First-principles data

1. Ca3Sn2O7 [Cmc21]: hybrid DFT (HSE06) calculated minimum direct energy gap 4.52 eV, calculated SOC-corrected band gap 4.50 eV, crystallographic density Dx 5.00 g/cm3, signed distance to the hull of all other phases (positive above) 22 meV atom⁻¹
2. AsIn3S3 [No. 8]: HSEsol calculated minimum direct energy gap 1.26 eV, calculated SOC-corrected band gap 1.17 eV, crystallographic density Dx 4.48 g/cm3, signed distance to the hull of all other phases (positive above) 60 meV atom⁻¹
3. Sb2SeBr [R-3m]: hybrid DFT (HSE06) calculated minimum direct energy gap 0.21 eV
4. BiS3Sc [No. 161]: hybrid DFT (HSE06) calculated minimum direct energy gap 2.45 eV
5. Bi4O4Se3 [No. 38]: hybrid DFT (HSE06) calculated minimum direct energy gap 1.63 eV
6. beta-Zn2V2O7 [C2/m]: hybrid DFT (HSE06) calculated minimum direct energy gap 3.80 eV
7. ordered MgGe0.5Si0.5N2 [No. 31]: hybrid DFT (HSE06) calculated minimum direct energy gap 4.00 eV, calculated SOC-corrected band gap 4.00 eV
8. O12Tl6W [No. 148]: hybrid DFT (HSE06) calculated minimum direct energy gap 1.36 eV, calculated SOC-corrected band gap 1.34 eV
9. Ce3O8Zr [No. 123]: hybrid DFT (HSE06) calculated minimum direct energy gap 3.69 eV, calculated SOC-corrected band gap 3.58 eV, crystallographic density Dx 7.07 g/cm3, signed distance to the hull of all other phases (positive above) 46 meV atom⁻¹
10. Nb2O6Sr [No. 20]: hybrid DFT (HSE06) calculated minimum direct energy gap 4.51 eV, calculated SOC-corrected band gap 4.43 eV [lab value: Nb2O6Sr (P21/c): band gap 4.18 eV (powder, UV-vis diffuse reflectance absorption edge)]
11. Ga5Sb3S3 [Pmm2]: hybrid DFT (HSE06) calculated minimum direct energy gap 0.66 eV
12. Ag2ZnSiTeS3 [Cm]: hybrid DFT (HSE06) calculated minimum direct energy gap 1.75 eV
13. CdIn3AsTe4 [P1]: hybrid DFT (HSE06) calculated minimum direct energy gap 1.35 eV, crystallographic density Dx 5.58 g/cm3, signed distance to the hull of all other phases (positive above) 9 meV atom⁻¹
14. AsCdPSi [No. 9]: hybrid DFT (HSE06) calculated minimum direct energy gap 1.79 eV
15. ZnInAsSe [R3m]: hybrid DFT (HSE06) calculated minimum direct energy gap 1.02 eV
16. BiRhTe [No. 198]: HSEsol calculated minimum direct energy gap 0.67 eV, calculated SOC-corrected band gap 0.33 eV, crystallographic density Dx 10.82 g/cm3, signed distance to the hull of all other phases (positive above) -94 meV atom⁻¹ [lab value: BiRhTe (pyrite type): density 10.61 g/cm³ (298 K, X-ray density)]
17. B-phase O2V: hybrid DFT (HSE06) calculated minimum direct energy gap 1.31 eV
18. As8Ra [No. 2]: hybrid DFT (HSE06) calculated minimum direct energy gap 1.40 eV
19. O13Sr2Ti6 [No. 12]: r2SCAN+U calculated minimum direct energy gap 0.86 eV, calculated SOC-corrected band gap 0.80 eV
20. CdCu2S3SeSi [No. 31]: hybrid DFT (HSE06) calculated minimum direct energy gap 2.08 eV
21. AgCsN2O6 [No. 12]: r2SCANh calculated minimum direct energy gap 4.10 eV, calculated SOC-corrected band gap 4.07 eV, crystallographic density Dx 3.86 g/cm3, signed distance to the hull of all other phases (positive above) -9 meV atom⁻¹
22. Cu2ZnGeTeS3 [Cm]: hybrid DFT (HSE06) calculated minimum direct energy gap 1.22 eV, calculated SOC-corrected band gap 1.19 eV, crystallographic density Dx 4.87 g/cm3, signed distance to the hull of all other phases (positive above) 45 meV atom⁻¹
23. CdGaSbTe [No. 160]: hybrid DFT (HSE06) calculated minimum direct energy gap 0.59 eV, crystallographic density Dx 5.61 g/cm3, signed distance to the hull of all other phases (positive above) 45 meV atom⁻¹
24. BaSn3S4 [P21/c]: hybrid DFT (HSE06) calculated minimum direct energy gap 1.62 eV
25. β-AgVO3 [Cm]: hybrid DFT (HSE06) calculated minimum direct energy gap 2.78 eV
26. Ga2S2Te [No. 9]: hybrid DFT (HSE06) calculated minimum direct energy gap 1.53 eV
27. Ga5La3O12 [No. 230]: hybrid DFT (HSE06) calculated minimum direct energy gap 4.77 eV, calculated SOC-corrected band gap 4.76 eV, crystallographic density Dx 6.28 g/cm3, signed distance to the hull of all other phases (positive above) -10 meV atom⁻¹
28. Cu3Se2TaTe2 [No. 35]: hybrid DFT (HSE06) calculated minimum direct energy gap 2.45 eV
29. MgGeN2 [I-42d]: DFT (r2SCAN) calculated minimum direct energy gap 3.19 eV [lab value: MgGeN2 (Pna21): band gap 4.28 eV (film, optical transmittance)]
30. AlCNSi [No. 31]: hybrid DFT (HSE06) calculated minimum direct energy gap 4.78 eV, crystallographic density Dx 3.25 g/cm3, signed distance to the hull of all other phases (positive above) 49 meV atom⁻¹
31. CrK2O3 [No. 15]: r2SCAN+U calculated minimum direct energy gap 1.86 eV
32. Cu2HgSiTe4 [No. 121]: HSE06+D3 calculated minimum direct energy gap 1.01 eV, calculated SOC-corrected band gap 0.72 eV, crystallographic density Dx 6.73 g/cm3, signed distance to the hull of all other phases (positive above) -16 meV atom⁻¹ [lab value: density 6.5416 g/cm³ (tetragonal, calculated from X-ray cell)]